First-principles data

With HISS, we obtain for TaRhNi intermetallic (space group P63/mmc) a V/N of 13.6 Å³/atom.
With r2SCAN meta-GGA, we obtain for In4As2PSb (space group I-4) (-1% biaxial strain parallel to (001)) a lowest optical-branch frequency at the BZ center (negative for an imaginary mode) of 51.11 1/cm.
Calculations on Ba2CaGeTe4 (space group P2/m) with r2SCAN meta-GGA yield an average distance from the Ge site to its 6 nearest neighbors of 3.148 Å.
With HSE06 hybrid DFT, we obtain for Pb2Ge3Si3 (space group Pm) a calculated energy gap of 0.00 eV.
Calculations on tellurium (space group R-3) (at 1 gigapascals) with HSE06 hybrid DFT yield a calculated energy gap of 1.12 eV. When Te (trigonal) at ambient pressure is measured, the band gap is 0.33 eV (300 K, direct).
With WC, we obtain for RhGe2 (rhodium germanide) (space group Fm-3m) (in the RhSn2 lattice) a density of states within about 0.2 eV of the Fermi energy of 0.526 states/eV per atom and an average electron speed at the Fermi level of 6.385 10⁵ m/s.
With r2SCAN meta-GGA, we obtain for Co2FeGa (space group P4/mmm) a V/N of 11.5 Å³/atom. Measurements on Co2FeGa (Fm-3m) find a volume of 11.80 Å³/atom (diffraction).
Calculations on AgAu2Cu5 intermetallic (space group Cmmm) with PET-MAD-S 1.6 (machine-learned potential) yield a polycrystalline transverse sound velocity of 1.900 km/s and a Debye temperature ΘD from the average sound velocity of 264.8 K.
With DFT (PBEsol), we obtain for MgRhAgGa intermetallic (space group F-43m) a bulk modulus B of 130 GPa.
Calculations on In4GeSb2Te (space group I-42m) with LC-ωPBE yield a calculated energy gap of 4.24 eV.
Calculations on Rb2Na2HgAs2 (rubidium sodium mercury arsenide) (space group R-3m) with mBEEF yield a calculated energy gap of 1.13 eV.
Calculations on lithium nitridoborate (space group P42/mnm) (at 15 gigapascals) with HSE06 hybrid DFT yield a calculated energy gap of 4.97 eV.
With r2SCAN meta-GGA, we obtain for ScBiS2 (scandium bismuth sulfide) (space group P1) (remark: doubtful) an ε(0) of 20.5.
Calculations on GaAl2As2Sb (space group I-4m2) (at 6 GPa) with r2SCAN meta-GGA yield an a-axis lattice constant of 4.029 Å, a c lattice constant of 17.10 Å, a volumetric mass density of 4.728 g/cm^3, an average nearest-neighbour interatomic distance of 2.444 Å, a shortest As–neighbor distance in the first coordination shell of 2.419 Å and a maximum distance from As to its first-shell neighbors of 2.426 Å.
With DFT-LDA, we obtain for pyrite-type palladium dinitride a V/N of 9.1 Å³/atom.
Calculations on B2AsN (space group P-4m2) (+1.5% biaxial strain parallel to (001)) with HSE06 hybrid DFT yield an εzz (z normal to the (001) plane) of -0.674 %.
With GW (G0W0@HSE06), we obtain for IrPS (space group P213) (+2.4% uniaxial deformation along [001]) a calculated energy gap of 2.50 eV.
With r²SCAN+D3(BJ), we obtain for MgAl2SnAs4 (magnesium aluminum tin arsenide) (space group I-42m) a direction-averaged hole mass mh (harmonic mean) of 0.252 m_e.
With Stillinger-Weber (force field), we obtain for HgZnSeS (space group Cc) (-2.4% uniaxial deformation along [010]) an energy difference ΔE with respect to the unstrained lattice of 3.467 meV atom⁻¹ and a uniaxial normal stress (compression negative) of -1.943 GPa.
With evGW0@PBEsol, we obtain for C2Cl4S2 (space group P21/c) (at 6 gigapascals) a calculated energy gap of 4.67 eV.
Calculations on ScYN2 (scandium yttrium nitride) (space group P2/m) with r2SCAN meta-GGA yield a V/N of 13.1 Å³/atom.
Calculations on Nb2TaMo3 (space group P2/m) with HSE06 hybrid DFT yield a calculated energy gap of 0.00 eV.
With WC, we obtain for SrAgZnGa intermetallic (space group R3m) a density of states within about 0.2 eV of the Fermi energy of 0.521 states/eV per atom and an average electron speed at the Fermi level of 5.457 10⁵ m/s.
Calculations on Cd2Zn4S5Se (space group R3m) with DFT (PBEsol) yield an elastic tensor component C33 of 128.2 GPa, an elastic tensor component C44 of 21.62 GPa, a Poisson's ratio (Voigt–Reuss–Hill average) of 0.334, an isotropic aggregate VP of 4.695 km/s, a polycrystalline transverse sound velocity of 2.346 km/s and a Debye temperature ΘD from the average sound velocity of 281.9 K.
Calculations on bismuth tribromide (space group C2/m) with evGW0@r²SCAN yield a calculated minimum direct energy gap of 4.208 eV.
With WC, we obtain for ScZrIr2 intermetallic (space group Fm-3m) a density of states within about 0.2 eV of the Fermi energy of 0.776 states/eV per atom and an average electron speed at the Fermi level of 4.856 10⁵ m/s.
Calculations on Rb2ZnSnTe4 (space group I-42m) with DFT-LDA yield a calculated minimum direct energy gap of 0.978 eV.
With DFT (PBEsol), we obtain for Ba2TiNbO6 (barium titanium niobium oxide) (space group Fm-3m) a density of states within about 0.2 eV of the Fermi energy of 0.208 states/eV per atom, a Hill shear modulus of 106.4 GPa, a Young's modulus (Voigt–Reuss–Hill average) of 266.8 GPa, an elastic tensor component C11 of 330.3 GPa, an elastic tensor component C12 of 106.0 GPa and an elastic tensor component C44 of 102.7 GPa.
Calculations on hollandite titania with DFT (PBEsol) yield a formation enthalpy of -3.08 eV per atom. In the lab, TiO2 (phase not stated) shows a formation enthalpy of -944 kJ/mol (298 K).
Calculations on TiWGe4 (space group F222) with r²SCAN+SOC yield a density of states within about 0.2 eV of the Fermi energy of 0.350 states/eV per atom.
With r2SCAN meta-GGA, we obtain for ScPd2Zn3 (space group P4mm) an a-axis lattice constant of 3.252 Å, a c lattice constant of 8.718 Å, a volumetric mass density of 8.178 g/cm^3, an average nearest-neighbour interatomic distance of 2.680 Å and an average nearest-neighbor distance around Sc (CN = 14) of 2.972 Å.
Calculations on Ag2PtF6 (silver platinum fluoride) (space group R-3) (sheared by +0.75% between the [1-100] and [0001] axes) with HSE06 hybrid DFT (remark: doubtful: it relaxed to a cell whose proportions differ from the given one's by over 8%) yield a calculated minimum direct energy gap of 4.518 eV, an energy difference ΔE with respect to the unstrained lattice of -0.011 meV atom⁻¹ and a τ_shear of 0.024 GPa.